{"formula": "dhcp Pr", "xc": "r2SCAN", "cell volume per atom [Å³ per atom]": 36.6, "measured": "volume 34.56 Å³/atom (diffraction)"}